Computed values

1. Ga5AlNP5 (Pm): PBEsol+D3 calculated widest gap near the Fermi level 0.273 eV, calculated gap between filled and empty levels 0.273 eV
2. NiCs2P2S6 (P21/c), neutral vacancy on the P sublattice, 44-atom cell: HSE06 calculated widest gap near the Fermi level 1.935 eV, calculated gap between filled and empty levels 1.935 eV, largest spin moment on one atom 1.585 μB
3. hexagonal delafossite CuScO2, Mn replacing Sc, 1 in 8: r²SCAN calculated widest gap near the Fermi level 1.721 eV, calculated gap between filled and empty levels 0.000 eV; vs observed: undoped CuScO2 (phase not stated): optical gap 3.3 eV
4. Ta4CaO11 (P6322), Zr replacing Ta (site 2 of 2), 1 in 8: PBE0 calculated widest gap near the Fermi level 2.939 eV, calculated gap between filled and empty levels 2.838 eV, net spin moment of the cell 1 μB, largest spin moment on one atom 0.445 μB; vs observed: undoped Ta4CaO11 (P6322): band gap 4.4 eV (powder)
5. Al2Sr3As4 (C2/c): HSEsol calculated widest gap near the Fermi level 1.753 eV, calculated gap between filled and empty levels 1.753 eV
6. Mo2W2S5Se3 (Cm), vanadium replacing Mo (next to 3 S and 3 Se), 1 in 4: HSE06+D3(BJ) calculated widest gap near the Fermi level 0.506 eV, calculated gap between filled and empty levels 0.000 eV
7. shcherbinaite (vanadia), As replacing vanadium, 6.25% As: r2SCAN+D3(BJ)-ATM calculated widest gap near the Fermi level 1.737 eV, calculated gap between filled and empty levels 1.737 eV; vs observed: undoped V2O5 (Pmmn): band gap 2.3 eV
8. NiK3O2 (P42/mnm): HSE06 calculated widest gap near the Fermi level 2.681 eV, calculated gap between filled and empty levels 2.681 eV, largest spin moment on one atom 0.935 μB
9. scandium orthoaluminate perovskite, Ti replacing Sc, 1 in 8: HSE06 (remark: doubtful) calculated widest gap near the Fermi level 3.124 eV
10. CdPb6Te7 (I4/mmm), neutral antisite Cd on the Pb sublattice (site 1 of 3), 28-atom cell: DD-PBE0 calculated widest gap near the Fermi level 0.450 eV, calculated gap between filled and empty levels 0.450 eV
11. rock salt gallium(III) nitride (Fm-3m), Cr replacing Ga, 1 in 27: r²SCAN calculated widest gap near the Fermi level 1.209 eV, calculated gap between filled and empty levels 1.209 eV; vs observed: undoped GaN (phase not stated): band gap 3.4 eV (direct, approximate)
12. Al5GaAs4Sb2 (P2): PBEsol calculated widest gap near the Fermi level 0.680 eV, calculated gap between filled and empty levels 0.680 eV